DFT results

| Crystal | Space group | System | Method | Volume per atom [Å^3/atom] | experimental value |
|---|---|---|---|---|---|
| monoclinic ordered Hg0.5Zn0.5S | Cm, monoclinic | +1.5% biaxial strain parallel to (010) | SevenNet-l3i5 (machine-learned potential) | 23.8 | - |
| InAlN2 | P3m1 | +1% uniaxial strain along [0001] | PBE | 13.3 | - |
| GaNbSe4 | P2/m | +0.8% biaxial strain in the (100) plane | PBE+D3(BJ) | 22.2 | - |
| rhombohedral Hg3Zn2Se2Te3 | R3m, rhombohedral | - | PET-OMAD-S (machine-learned potential) | 29.6 | - |
| Y2Sc2InN5 | R3m | -3% biaxial strain in the (11-20) plane | PBE | 12.6 | - |
| hexagonal Ni2OS | P-6m2, hexagonal | at a pressure of 10 GPa | PBEsol | 10.1 | - |
| orthorhombic ordered Si1.5Ge0.5C | Cmc21, orthorhombic | at a pressure of 8 GPa | PET-MAD-S 1.6 (machine-learned potential) | 12.3 | - |
| hexagonal SrLa | P-6m2, hexagonal | - | LDA | 39.1 | - |
| orthorhombic NbPtNi | Imm2, orthorhombic | - | RPBE | 14.9 | - |
| orthorhombic HfWSbP | Imm2, orthorhombic | +2.4% biaxial strain parallel to (001) | PBE | 19.3 | - |
| tetragonal Sr2HfSnO6 | P4/mmm, tetragonal | - | PBE | 14.1 | - |
| rhombohedral KSe3Cl | R3m, rhombohedral | - | MACE-MPA-0 (machine-learned potential) | 32.0 | - |
| rutile SnO2 | P42/mnm | -2% biaxial strain in the (110) plane | LDA | 11.3 | unstrained SnO2 (P42/mnm): volume = 11.92 Å³/atom (diffraction) |
| tetragonal Ba2ZrSnO6 | P4/mmm, tetragonal | +2% [110] uniaxial strain | PBEsol | 14.4 | - |
| orthorhombic Ta2CSi | Pmmn, orthorhombic | - | PET-MAD-S 1.6 (machine-learned potential) | 13.8 | - |
| ilmenite-type LiNbO3 | R-3 | +2.4% biaxial strain in the (0001) plane | PBE | 12.2 | unstrained LiNbO3 (R-3): volume = 11.26 Å³/atom (diffraction) |